First-principles data

Calculations on GaSb [Cmcm] with PBEsol yield a formation energy from the elements of -0.02 eV per atom. As measured, GaSb (F-43m) has a formation enthalpy of -41.9 kJ/mol.
Calculations on HfSi$_{2}$O$_{6}$ [C2] with SevenNet-l3i5 (machine-learned potential) yield a formation energy from the elements of -2.97 eV per atom.
Calculations on Ca4SbNbS8 [C2/m] with vdW-DF-C09 (remark: doubtful: it includes the strain energy of another functional's geometry) yield a formation energy from the elements of -1.59 eV per atom.
With PBEsol, we obtain for Cd$_{5}$HgTe$_{6}$ [P3m1] a formation energy from the elements of -0.34 eV per atom.